According to DFT (LDA), the palladium germanide Pd2Ge (space group Pnma, #62) (lattice fixed to that of Ni2Ge) has a N(E) within ~0.4 eV of EF of 0.267 states/eV per atom.
According to DFT-PBEsol, intermetallic Ba3Ca2Bi3 (space group P-4m2, #115) has a calculated bandgap energy of 0.00 eV.
At the MACE-MPA-0 (machine-learned potential) level, the iridium platinum silicide IrPtSi2 (space group P21/m, #11) (+2% equibiaxial strain in (010)) shows an E_strain of 10.37 meV per atom and an average in-plane stress (tensile positive) of 5.450 GPa.
At the rVV10 level, the vanadium molybdenum selenide V3MoSe8 (space group P-6m2, #187) shows an atomic volume of 21.1 A^3/atom.
At the DFT (LDA) level, intermetallic FeNi (space group P4/mmm, #123) (lattice fixed to that of FePd) shows a calculated bandgap energy of 0.00 eV.
According to RPBE, the lanthanum lead tin sulfide La2PbSnS6 (space group P21/c, #14) has a N(E) within ~0.4 eV of EF of 0.204 states/eV per atom.
According to DFT-r2SCAN, tungsten disilicide (space group Fm-3m, #225) (remark: doubtful) has an average vF of 5.081 10⁵ m/s.
At the DFT-PBEsol level, AlVAs2Br2 (space group I-4m2, #119) (+1% equibiaxial strain in (001)) (remark: doubtful) shows a strain perpendicular to the (001) plane of -0.614 %.
At the MACE-MPA-0+D3(BJ) (machine-learned potential) level, yttrium tantalate (space group P-4m2, #115) shows a lowest Γ-point phonon frequency excluding acoustic modes (imaginary reported as negative) of -124.7 cm-1.
According to DFT-PBEsol, IrPt3Si4 (space group Pm) (-2% uniaxial strain along [001]) has an atomic volume of 14.5 A^3/atom.
At the SCAN level, GeCdSeTe (space group P-6m2, #187) (lattice fixed to that of GeZnSeTe) shows a N(E) within ~0.2 eV of EF of 0.531 states/eV per atom.
According to PBE0@PBE, ordered In0.25Ga0.75P (space group P3m1, #156) has a calculated direct band gap of 2.097 eV.
According to HSE06@PBE, magnesium niobate (space group P21/c, #14) has a calculated direct band gap of 5.302 eV. As measured, MgNb2O6 (Pbcn) has an optical gap of 4.2 eV (single crystal, 15 K, optical absorption edge).
At the DFT-PBEsol level, ordered Hf0.5Zr1.5MoN3 (space group P-3m1, #164) shows a N(E) within ~0.4 eV of EF of 0.418 states/eV per atom.
At the DFT-PBE level, ordered NbAs0.5P0.5 (space group Imm2, #44) (-2.25% equibiaxial strain in (001)) shows a N(E) within ~0.2 eV of EF of 0.195 states/eV per atom.
At the MACE-MPA-0 (machine-learned potential) level, 4H-silicon carbide (space group P63mc, #186) (under 6 GPa pressure) shows an atomic volume of 10.3 A^3/atom. Measurements on SiC (R3m) at ambient pressure find a volume of 10.33 Å³/atom (diffraction).
At the DFT-PBEsol level, intermetallic PbSn (space group R-3m, #166) (-1.5% equibiaxial strain in (10-10)) (remark: doubtful) shows an E_strain of -1.407 meV per atom.
At the MACE-MPA-0 (machine-learned potential) level, the gallium aluminum phosphide Ga5AlP6 (space group Cm, #8) (+1.5% equibiaxial strain in (001)) shows an E_strain of 4.139 meV per atom and an average in-plane stress (tensile positive) of 2.082 GPa.
According to DFT-PBE, the niobium manganese nickel silicide Nb6Mn8Ni8Si7 (space group Fm-3m, #225) has a largest atomic spin magnetic moment of 1.420 Bohr magnetons.
At the DFT-PBE level, the cobalt platinum palladium silicide CoPtPd2Si4 (space group Pm, #6) (remark: doubtful: it includes the strain energy of another functional's geometry) shows a formation enthalpy of -0.56 eV/atom.
According to PBE+D3(BJ), ordered MoS1.5Se0.25Te0.25 (space group Pm, #6) (sheared by +2.25% between the [010] and [001] axes) has a harmonic average of the effective mass of holes over crystal directions of 0.879 m_e, an E_strain of 0.615 meV per atom and a shearing stress (τ) of 0.472 GPa.
At the DFT-r2SCAN level, intermetallic Au7Ag3Sn2Bi3 (space group P3m1, #156) (remark: doubtful: it includes the strain energy of another functional's geometry) shows a formation enthalpy of 0.06 eV/atom.
At the DFT-PBEsol level, intermetallic LaGa2 (space group P6/mmm, #191) shows a lattice constant a of 4.296 Å, a unit-cell parameter c of 4.366 Å, a density of 6.622 g/cm^3, a mean NN distance of 2.755 Å, a shortest La–neighbor distance in the first coordination shell of 3.304 Å and a longest La bond length in the first coordination shell of 3.304 Å. Experimentally, it has a = 4.32, c = 4.416 Å (AlB2 type).
According to PBE+D3(BJ), SnHfS2Se2 (space group P3m1, #156) has a formation enthalpy of -0.97 eV/atom.
At the SCAN level, NaLiB2O4 (space group I-4) (-3.6% uniaxial strain along [110]) shows an electron effective mass of 0.65 m_e.
At the PET-OMat-S (machine-learned potential) level, Nb2CN (space group P3m1, #156) shows an atomic volume of 14.0 A^3/atom.
According to DFT-r2SCAN, defect chalcopyrite zinc indium selenide (+0.75% equibiaxial strain in (001)) has a lowest Γ-point phonon frequency excluding acoustic modes (imaginary reported as negative) of 67.83 cm-1, an ε∞ (isotropic average) of 6.723 and a n∞ (orientational average) of 2.593. Measurements on ZnIn2Se4 (I-4) find an electronic permittivity of 6.84 (film, nanostructure, transmittance and reflectance).
At the DFT (LDA) level, the tin magnesium oxide SnMgO2 (space group P4mm, #99) shows a formation enthalpy of -1.82 eV/atom.
According to vdW-DF-cx, the yttrium scandium indium nitride YSc6InN8 (space group Cmmm, #65) (+3% equibiaxial strain in (001)) has an atomic volume of 12.5 A^3/atom.
At the PET-MAD-S 1.6+D3(BJ) (machine-learned potential) level, ScBi2SbTe6 (space group R3m, #160) (remark: without LO-TO splitting) shows a highest-frequency Γ mode without LO–TO splitting of 228 cm-1.
According to DFT-PBE, Al2SiO5 (space group Cmcm, #63) has a density of 3.531 g/cm^3, a mean NN distance of 1.795 Å, a lattice constant a of 3.574 Å, a b-axis lattice constant of 9.296 Å, a unit-cell parameter c of 9.175 Å and a minimum Al–neighbor distance d_min of 1.831 Å. In experiments on Al2SiO5 (andalusite, Pnnm), the density is 3.2 g/cm³ (293 K).
According to PBEsol+D3(BJ), matlockite-type BaFI (space group P4/nmm) has a calculated direct band gap of 3.768 eV.